Computed values

When MgSnGe2N4 (space group Cm) (at 5 GPa) is calculated with mBJ, the calculated band-gap energy is 1.8 eV.

When orthorhombic Al$_4$GaP$_5$ (space group Imm2) is calculated with PBE0@PBE, the calculated band-gap energy is 2.9 eV.

We ran SCAN on C14 Al$_2$Hf (biaxially strained by +1% in the (0001) plane) (remark: doubtful: the average over energy may be far from the value at the Fermi level itself, and can even change the other way) and found that its average DOS within approximately ±0.4 eV of the Fermi level is 0.341 states/eV per atom.

We ran PBEsol on CoAgNi (space group P3m1) (-2.25% uniaxial strain along [0001]) (remark: doubtful) and found that its a-axis length is 2.640 Å, its c is 6.233 Å, its theoretical density is 9.953 g/cm³, its average distance from each atom to its closest neighbor is 2.458 Å, its shortest Ag nearest-neighbour distance is 2.640 Å and its maximum distance from Ag to its first-shell neighbors is 2.697 Å.

When CuPt-type GaInP$_2$ is calculated with PBE+D3, the calculated band-gap energy is 0.5 eV. In experiments on it, the band gap is 1.85 eV (CuPt-ordered, 298 K, ordered alloy, smallest gap observed).

We ran PET-OMat-S+D3(BJ) (machine-learned potential) on monoclinic W$_2$Se$_3$S (space group Cm) (biaxially strained by +1.5% in the (100) plane) and found that its strain-induced change in total energy is 6.135 meV per atom and its mean in-plane stress σ$_∥$ (positive = tensile) is 3.320 GPa.

We ran LDA on B2 rhodium aluminide (under 5 GPa) and found that its average DOS within approximately ±0.2 eV of the Fermi level is 0.258 states/eV per atom and its avg. Fermi velocity v$_F$ is 5.820 10⁵ m/s.

When trigonal MoWTa$_2$P$_4$ (space group P3m1) is calculated with PBE, the average DOS within approximately ±0.2 eV of the Fermi level is 0.410 states/eV per atom.

We ran PBEsol on tetragonal TaWGe$_2$Si$_2$ (space group P4/mmm) and found that its compression modulus is 196 GPa.

We ran PW91 on FePtPdNi (space group Pmmm) and found that its average DOS within approximately ±0.2 eV of the Fermi level is 0.854 states/eV per atom, its avg. Fermi velocity v$_F$ is 3.013 10⁵ m/s, its spin polarization near E$_F$ is -57.67 % and its maximum spin magnetic moment on a single atom is 3.221 μB.

When HfZrO4 (space group P21) is calculated with PBEsol, the shortest O nearest-neighbour distance is 2.034 Å and the maximum distance from O to its first-shell neighbors is 2.243 Å.

When orthorhombic B$_2$AlAs$_3$ (space group Imm2) is calculated with PBEsol, the directionally averaged hole effective mass (harmonic mean) is 0.242 m_0, the Voigt–Reuss–Hill shear modulus is 76.84 GPa, the Young's modulus (Voigt–Reuss–Hill average) is 186.7 GPa, the ν (Hill average) is 0.214 and the empirical-model Hv is 11.60 GPa.

We ran PET-OMat-S (machine-learned potential) on GdYGe2 (space group Amm2) (-0.5% biaxial strain in the (100) plane) and found that its strain-induced change in total energy is 0.505 meV per atom and its mean in-plane stress σ$_∥$ (positive = tensile) is -0.702 GPa.

We ran PBEsol on ferroelectric LiNbO3 (space group R3c) (-3% uniaxial strain along [11-20]) and found that its V/N is 10 Å³ per atom. Measurements on unstrained LiNbO3 (R3c) find a volume of 10.62 Å³/atom (293 K, diffraction).

We ran LDA on orthorhombic SiGe (space group Pmma) (biaxially strained by +3% in the (010) plane) and found that its strain-induced change in total energy is 21.89 meV per atom and its mean in-plane stress σ$_∥$ (positive = tensile) is 5.345 GPa.

When YIn2Cu3O6 (space group C2/m) is calculated with PBE+U, the V/N is 15 Å³ per atom.